{"compound": "monoclinic ScAlB₂N₄", "space_group": "No. 6", "system": "uniaxial strain ∥ [001]: -3%", "method": "PBEsol", "maximum distance from B to its first-shell neighbors [angstrom]": 1.744, "mean transverse strain ε_trans [%]": 1.067}
{"compound": "trigonal Ti₃NbAl₂C₂", "space_group": "No. 156", "method": "LDA", "a-axis lattice constant [angstrom]": 3.021, "c [angstrom]": 13.61, "ρ_calc [g/cm³]": 4.854, "nearest-neighbor distance averaged over all atoms [angstrom]": 2.276}
{"compound": "monoclinic InAl₃SbAs₃", "space_group": "No. 8", "method": "PBEsol", "reciprocal of the direction-averaged inverse hole effective mass [m_0]": 0.161, "modulus of rigidity (Hill average) [GPa]": 32.91, "VRH-averaged elastic modulus E [GPa]": 84.07, "ν_VRH": 0.277, "empirical Vickers hardness estimate [GPa]": 4.969}
{"compound": "cubic GdP", "space_group": "No. 225", "method": "r²SCAN+D3(BJ)", "V/N [Å^3/atom]": 23.2}
{"compound": "CdSnO3", "space_group": "C2/m", "method": "PBEsol", "m_e* [m_0]": 0.19}
{"compound": "tetragonal Ge₂CO₂", "space_group": "No. 119", "system": "biaxially strained by -2% in the (001) plane", "method": "PBE+D3(BJ)", "lowest optical phonon frequency at Γ (imaginary shown as negative) [cm^-1]": 162.8, "ε_∞ (isotropic average)": 4.789, "zero-frequency electronic refractive index (directional average)": 2.188}
{"compound": "TiBiFe2O6", "space_group": "R3", "system": "+3.38% shear strain between [11-20] and [0001]", "method": "r2SCAN", "remark": "not the ground state", "maximum site-projected spin moment [μB]": 3.956}
{"compound": "NbWMoSi6", "space_group": "Imm2", "method": "PBE", "mean density of states in a window of roughly ±0.2 eV centred on E_F [states/eV per atom]": 0.257}
{"compound": "MoTe₂", "system": "two-dimensional (2D) nanosheet, biaxial in-plane strain ε = -0.5%", "method": "r2SCAN", "lowest optical phonon frequency at Γ (imaginary shown as negative) [cm^-1]": 117.7}
{"compound": "trigonal V₃ReS₆Se₂", "space_group": "No. 156", "method": "PET-OMat-S (machine-learned potential)", "remark": "doubtful: it includes the strain energy of another functional's geometry", "formation enthalpy [eV atom⁻¹]": -0.67}
{"compound": "tetragonal Fe", "space_group": "No. 139", "system": "biaxially strained by +2.4% in the (001) plane", "method": "PBE", "out-of-plane strain ε_⊥ for the (001) orientation [%]": -1.779}
{"compound": "tetragonal PtCo₂Si₃", "space_group": "No. 123", "method": "PBEsol", "V/N [Å^3/atom]": 11.6}
{"compound": "trigonal Zn₄S₃Se", "space_group": "No. 156", "system": "+2% uniaxial deformation along [112̄0], cell otherwise fixed", "method": "PBEsol", "reciprocal of the direction-averaged inverse hole effective mass [m_0]": 0.360, "energy difference ΔE with respect to the unstrained lattice [meV per atom]": 2.620, "uniaxial stress (tension positive) [GPa]": 2.308}
{"compound": "tetragonal SrTiO₃", "space_group": "No. 99", "method": "LDA", "V/N [Å^3/atom]": 11.5, "experiment": "SrTiO3 (Pm-3m): volume 11.91 Å³/atom (diffraction)"}
{"compound": "PbTaVS6", "system": "sheet", "method": "WC", "calculated direct band gap [eV]": 0.625}
{"compound": "trigonal Mg₂STe", "space_group": "No. 156", "method": "PBEsol", "total (electronic + ionic) dielectric constant": 8.1}
{"compound": "Mg2AsBr", "space_group": "R3m", "method": "PBE+D3(BJ)", "remark": "without LO-TO splitting", "highest Γ-point phonon frequency [cm^-1]": 340}
{"compound": "CsCl-type CoFe", "method": "PW91", "mean density of states in a window of roughly ±0.2 eV centred on E_F [states/eV per atom]": 0.717, "mean carrier speed at the Fermi energy [10⁵ m/s]": 3.884, "electron spin polarization in an energy window around E_F [%]": -55.97, "maximum site-projected spin moment [μB]": 2.776, "experiment": "ordered moment 2.9 μB (for Fe, ordered alloy, neutron diffraction and magnetometer)"}
{"compound": "trigonal Ge₂Si", "space_group": "No. 156", "method": "PET-OMat-S (machine-learned potential)", "V/N [Å^3/atom]": 22.6}
{"compound": "hexagonal W₂MoReS₈", "space_group": "No. 187", "system": "strained +3% in shear between [11̄00] and [112̄0]", "method": "r²SCAN+D3(BJ)", "mean density of states in a window of roughly ±0.4 eV centred on E_F [states/eV per atom]": 0.287, "energy difference ΔE with respect to the unstrained lattice [meV per atom]": 3.292, "shearing stress [GPa]": 1.970}
{"compound": "trigonal Hf₂VS₆", "space_group": "No. 164", "method": "PBE", "net magnetization [μ_B/atom]": 0.11}
{"compound": "rhombohedral TlBiS₂", "space_group": "No. 166", "method": "GW (G₀W₀@PBEsol)", "calculated band-gap energy [eV]": 0.82, "experiment": "band gap 0.4 eV"}
{"compound": "MnCoPdNi", "space_group": "Pmm2", "system": "+4.5% biaxial strain in the (001) plane", "method": "PBEsol", "V/N [Å^3/atom]": 13.0}
{"compound": "CaF2-type CoSi₂", "method": "PBE", "V/N [Å^3/atom]": 12.9, "experiment": "volume 12.87 Å³/atom (diffraction)"}
{"compound": "TaMo2ReS8", "space_group": "Pmm2", "system": "-1.5% biaxial strain in the (010) plane", "method": "r²SCAN+D3(BJ)", "maximum distance from S to its first-shell neighbors [angstrom]": 2.427, "out-of-plane strain ε_⊥ for the (010) orientation [%]": 0.220}
{"compound": "monoclinic HfO₂", "space_group": "No. 14", "method": "PBE0@PBE", "calculated direct band gap [eV]": 6.707, "experiment": "smallest direct gap 5.61 eV (monoclinic, powder, 300 K, diffuse reflectance)"}
{"compound": "rhombohedral AlB₃N₄", "space_group": "No. 160", "system": "pressurized to 4.5 GPa", "method": "GFN1-xTB (tight binding)", "calculated direct band gap [eV]": 1.322}
{"compound": "SnSi11", "space_group": "P3m1", "system": "-1.5% biaxial strain in the (0001) plane", "method": "GFN1-xTB (tight binding)", "mean density of states in a window of roughly ±0.4 eV centred on E_F [states/eV per atom]": 0.122, "energy difference ΔE with respect to the unstrained lattice [meV per atom]": 5.659, "mean in-plane stress σ_∥ (positive = tensile) [GPa]": -2.523}
{"compound": "tetragonal Ba₂ZrTiO₆", "space_group": "No. 123", "system": "biaxially strained by -1.5% in the (110) plane", "method": "PBE", "remark": "doubtful", "reciprocal of the direction-averaged inverse hole effective mass [m_0]": 1.284}
{"compound": "monoclinic WGeTi", "space_group": "No. 12", "method": "MACE-MPA-0 (machine-learned potential)", "remark": "doubtful", "lowest optical phonon frequency at Γ (imaginary shown as negative) [cm^-1]": 46.81}
{"compound": "trigonal TiSn₂SSe₅", "space_group": "No. 156", "system": "uniaxial strain ∥ [112̄0]: -1.5%", "method": "r²SCAN+D3(BJ)", "calculated band-gap energy [eV]": 0.16}
{"compound": "MnWO4", "space_group": "Cmmm", "system": "spins ferromagnetic", "method": "WC", "net magnetization [μ_B/atom]": 0.68}